Relaxed structures from a DFT study of Ni on Y's site in Y3Al5O12 (Ia-3d)

They can include metastable forms and reference structures, such as a clean host or a free molecule. Learned potentials proposed many of the starting structures, and made any amorphous part.

A periodic cell (Al20NiO48Y11, charge +2, net moment 1 μB), relaxed in DD-RSH-CAM with forces of up to 0.13 eV/Å left:
80
Lattice="6.0052 6.0052 -6.0052 6.0052 6.0052 6.0052 6.0052 -6.0052 -6.0052" pbc="T T T"
O 11.493 0.652 -10.308
Al 9.002 -2.991 -9
Al 9.029 2.992 -9.002
Al 10.524 -0.044 -8.921
O 13.248 2.326 -8.643
O 9.405 1.193 -8.39
Al 12.014 2.977 -7.511
O 8.427 3.359 -7.218
O 7.8 -0.363 -6.589
O 6.589 -4.207 -6.381
O 11.428 1.769 -6.381
O 12.609 4.202 -6.395
Al 9.004 -1.502 -5.996
Y 9.01 1.517 -6.015
Al 8.994 4.51 -5.997
Y 15.004 4.527 -5.997
Al 12 5.993 -6.011
O 6.554 1.772 -5.691
O 7.748 5.646 -5.49
O 10.226 -0.361 -5.434
O 13.805 6.374 -5.426
O 8.413 -2.647 -4.782
O 14.447 2.674 -4.778
O 9.615 3.383 -4.789
Al 5.859 2.93 -4.604
Y 6.051 -2.918 -4.526
Y 12.047 3.002 -4.524
O 6.375 -0.586 -4.213
O 12.362 0.604 -4.201
O 11.658 5.366 -4.215
O 8.617 1.259 -3.585
O 15.409 4.797 -3.567
O 9.472 7.208 -3.645
O 7.247 3.327 -3.488
O 4.783 2.412 -3.351
O 13.229 8.408 -3.37
Al 8.968 -2.893 -2.97
Y 4.501 -0.023 -2.988
Al 7.487 0.038 -3
Y 10.507 0.038 -3.015
Al 9.095 3.021 -2.999
Al 10.534 5.87 -2.987
Y 13.533 6.002 -3.013
O 4.829 -2.427 -2.659
O 10.812 2.458 -2.645
O 13.236 3.601 -2.634
O 8.633 -1.171 -2.424
O 2.63 1.201 -2.413
O 9.192 4.883 -2.449
Ni 7.628 6.3 -2.424
O 5.846 5.433 -1.912
O 6.356 0.618 -1.789
O 11.63 6.553 -1.82
Y 5.989 2.967 -1.459
Al 12.029 3.015 -1.506
Y 12.015 8.99 -1.539
O 8.437 2.675 -1.222
O 3.616 3.385 -1.209
O 9.562 8.649 -1.222
O 4.205 -0.362 -0.593
O 10.233 0.377 -0.586
O 7.805 6.411 -0.474
O 11.4 4.222 -0.387
Y 2.934 1.48 -0.083
Al 9.008 1.515 -0.013
Al 6.015 6.011 0.039
Al 12.007 5.997 -0.02
Al 9.042 7.538 0.046
Y 8.993 4.51 0.052
O 11.393 10.22 0.338
O 5.397 1.776 0.378
O 6.574 4.207 0.367
O 10.232 6.378 0.604
O 9.626 2.616 1.217
Al 6.002 2.982 1.503
O 8.649 4.783 2.401
O 4.755 3.522 2.627
Al 7.51 5.994 2.981
O 6.343 5.384 4.153
Al 6.04 5.972 5.891

A periodic cell (Al20NiO48Y11, charge +1, net moment 2 μB), relaxed in DD-RSH-CAM with forces of up to 0.11 eV/Å left:
80
Lattice="6.0052 6.0052 -6.0052 6.0052 6.0052 6.0052 6.0052 -6.0052 -6.0052" pbc="T T T"
O 11.505 0.651 -10.301
Al 9.016 2.992 -8.997
Al 14.997 2.995 -8.984
Al 10.501 -0.031 -8.93
O 13.177 2.433 -8.622
O 9.376 1.193 -8.394
Al 11.966 3.037 -7.491
O 8.421 3.349 -7.227
O 7.788 -0.383 -6.596
O 6.566 -4.191 -6.375
O 11.418 1.801 -6.371
O 12.586 4.223 -6.357
Al 9.005 -1.521 -6.015
Al 12.026 0.025 -6.013
Y 9 1.492 -6.018
Al 8.985 4.501 -6.01
Y 15.023 4.501 -6
O 6.594 1.779 -5.663
O 7.754 5.651 -5.558
O 10.239 -0.383 -5.477
O 13.816 6.361 -5.414
O 8.421 -2.655 -4.787
O 14.437 2.653 -4.785
O 9.581 3.358 -4.799
Y 6.043 -2.901 -4.519
Al 6.028 2.995 -4.512
Y 12 3.011 -4.51
O 6.369 -0.608 -4.217
O 12.374 0.596 -4.236
O 11.626 5.441 -4.215
O 8.674 1.127 -3.619
O 15.396 4.795 -3.564
O 9.215 7.137 -3.472
O 4.801 2.417 -3.373
O 7.262 3.433 -3.364
O 13.235 8.421 -3.39
Y 10.509 -0.071 -3.072
Y 4.506 0.02 -2.987
Al 7.506 -0.029 -3
Al 8.966 2.873 -3.044
Al 3.01 2.999 -2.998
Y 13.511 5.992 -3.014
Al 10.522 6.083 -3.032
O 4.787 -2.39 -2.651
O 10.774 2.435 -2.652
O 13.209 3.595 -2.652
Ni 7.528 6.484 -2.523
O 8.643 -1.235 -2.404
O 2.63 1.208 -2.416
O 9.497 4.732 -2.346
O 5.813 5.536 -1.888
O 6.38 0.589 -1.798
O 11.645 6.622 -1.81
Y 6.057 2.995 -1.534
Al 11.994 3.01 -1.519
Y 12.025 8.995 -1.515
O 8.448 2.636 -1.193
O 3.603 3.367 -1.221
O 9.602 8.646 -1.201
O 4.205 -0.366 -0.587
O 10.246 0.35 -0.574
O 7.839 6.396 -0.56
O 11.382 4.235 -0.403
Al 5.999 0.005 -0.004
Y 2.957 1.476 -0.01
Al 9.027 1.487 0
Al 12.005 6.018 -0.009
Al 9.055 7.525 0.036
Y 8.968 4.492 0.096
O 6.596 4.222 0.344
O 11.442 10.211 0.347
O 5.406 1.785 0.362
O 10.229 6.357 0.609
O 9.64 2.604 1.226
Al 6.01 2.995 1.479
O 8.646 4.793 2.396
O 4.781 3.543 2.621
Al 7.511 6.01 2.973
O 6.345 5.393 4.135
Al 6.048 5.965 5.88

A periodic cell (Al20NiO48Y11, charge +4, atomic moments summing to 0.9 μB), relaxed in r2SCAN with forces of up to 0.62 eV/Å left:
80
Lattice="6.0052 6.0052 -6.0052 6.0052 6.0052 6.0052 6.0052 -6.0052 -6.0052" pbc="T T T"
O 11.924 0.588 -10.128
Al 10.571 0.011 -9.062
Al 9.013 -2.976 -8.976
Al 14.998 3.006 -8.99
O 13.16 2.355 -8.522
O 9.419 1.191 -8.446
Al 11.907 3.02 -7.449
O 8.447 3.308 -7.244
O 7.769 -0.401 -6.622
O 6.621 -4.23 -6.353
O 12.588 4.213 -6.351
O 11.37 1.784 -6.324
Al 8.99 -1.526 -5.997
Al 11.988 0.01 -5.991
Y 8.989 1.446 -6.033
Al 9.076 4.403 -6.025
Y 14.96 4.523 -6.037
Al 11.989 5.996 -5.994
O 6.589 1.753 -5.692
O 7.729 5.502 -5.644
O 10.23 -0.401 -5.42
O 13.766 6.38 -5.406
O 8.394 -2.67 -4.766
O 14.474 2.636 -4.799
Al 5.56 2.764 -4.776
O 9.545 3.32 -4.723
Y 6.02 -2.977 -4.508
Y 12.078 2.982 -4.495
O 12.431 0.571 -4.262
O 6.347 -0.621 -4.238
O 11.557 5.404 -4.22
O 8.617 1.187 -3.597
O 15.447 4.787 -3.618
O 9.036 7.1 -3.48
O 13.24 8.395 -3.401
O 4.866 2.412 -3.283
Y 4.498 -0.056 -2.967
Y 10.516 -0.084 -3.041
Al 7.472 -0.029 -3.009
Al 9.218 2.782 -2.973
O 7.929 4.773 -3.001
Al 10.424 6.045 -3.045
Y 13.508 5.994 -3.021
Al 15.031 8.97 -3.024
O 4.785 -2.391 -2.65
O 10.893 2.315 -2.626
O 13.252 3.619 -2.636
Ni 7.317 6.48 -2.636
O 9.262 4.684 -2.456
O 8.605 -1.246 -2.418
O 2.659 1.225 -2.394
O 6.368 0.602 -1.777
O 5.799 5.567 -1.845
O 11.562 6.584 -1.82
Y 12.073 9.009 -1.577
Y 6.029 2.923 -1.45
Al 12.064 2.991 -1.489
O 8.403 2.625 -1.29
O 3.646 3.38 -1.205
O 9.638 8.658 -1.243
O 7.828 6.411 -0.78
O 4.203 -0.39 -0.589
O 10.225 0.368 -0.565
O 11.337 4.207 -0.422
Al 9.017 7.537 -0.059
Al 11.974 -0.002 -0.019
Y 2.959 1.493 -0.041
Al 8.982 1.494 -0.013
Al 11.989 5.962 -0.045
Y 8.989 4.479 0.087
O 6.615 4.222 0.326
O 11.357 10.216 0.345
O 5.355 1.788 0.38
O 10.207 6.429 0.617
O 9.635 2.604 1.192
Al 6.018 3.002 1.483
O 8.642 4.769 2.379
O 4.779 3.559 2.609
Al 7.545 6.015 2.985
O 6.403 5.396 4.206

A periodic cell (Al20NiO48Y11, charge -1, net moment 2 μB), relaxed in DD-RSH-CAM with forces of up to 0.20 eV/Å left:
80
Lattice="6.0052 6.0052 -6.0052 6.0052 6.0052 6.0052 6.0052 -6.0052 -6.0052" pbc="T T T"
O 11.741 0.625 -10.21
Al 10.591 0.004 -9.031
O 13.205 2.466 -8.587
O 9.398 1.192 -8.452
Al 11.978 3.037 -7.484
O 8.433 3.32 -7.236
O 7.799 -0.372 -6.606
O 6.596 -4.204 -6.39
O 11.408 1.807 -6.361
O 12.59 4.222 -6.344
Al 9.004 -1.519 -6.014
Y 9.008 1.487 -6.005
Al 9.015 4.483 -6.043
Y 15.031 4.5 -5.991
Al 6.047 5.99 -5.983
O 6.581 1.772 -5.678
O 7.803 5.622 -5.622
O 10.226 -0.383 -5.444
O 13.804 6.357 -5.398
O 8.407 -2.643 -4.791
O 14.427 2.653 -4.789
O 9.604 3.362 -4.813
Y 6.014 -3.042 -4.504
Al 6.005 2.969 -4.517
Y 11.992 3.01 -4.493
O 6.37 -0.585 -4.215
O 12.373 0.586 -4.225
O 11.6 5.431 -4.207
O 8.677 1.17 -3.621
O 15.414 4.803 -3.586
O 9.233 7.176 -3.534
O 4.777 2.398 -3.378
O 7.217 3.406 -3.376
O 13.217 8.409 -3.377
Y 4.499 0.002 -3.007
Al 7.513 -0.002 -3.01
Y 10.511 -0.005 -3.015
Al 3.01 3 -2.998
Al 8.978 3.018 -3.012
Al 10.41 5.975 -2.992
Y 13.499 6 -3.006
Al 8.997 8.992 -2.994
Ni 7.416 6.425 -2.661
O 4.79 -2.405 -2.645
O 10.804 2.393 -2.643
O 13.215 3.607 -2.649
O 8.654 -1.211 -2.407
O 2.624 1.205 -2.423
O 9.367 4.73 -2.355
O 6.378 0.578 -1.798
O 5.736 5.47 -1.808
O 11.611 6.575 -1.81
Y 6.036 3.023 -1.539
Al 12.005 3.006 -1.509
Y 12.005 9.003 -1.508
O 8.41 2.599 -1.197
O 3.587 3.356 -1.215
O 9.609 8.651 -1.198
O 4.231 -0.378 -0.607
O 10.227 0.353 -0.555
O 7.809 6.413 -0.572
O 11.431 4.202 -0.353
Y 9.007 4.506 -0.069
Al 5.993 0.004 0.004
Y 2.966 1.464 0.029
Al 9.012 1.491 0.016
Al 6.018 6.009 -0.011
Al 12.002 5.994 -0.013
Al 9.027 7.52 0.019
O 5.413 1.787 0.353
O 6.605 4.209 0.355
O 11.422 10.202 0.367
O 10.217 6.36 0.59
O 9.602 2.646 1.202
Al 6.006 2.991 1.483
O 8.64 4.789 2.425
O 4.783 3.549 2.622
Al 9.013 2.992 2.988
Al 7.497 5.994 3.001
O 6.327 5.386 4.17
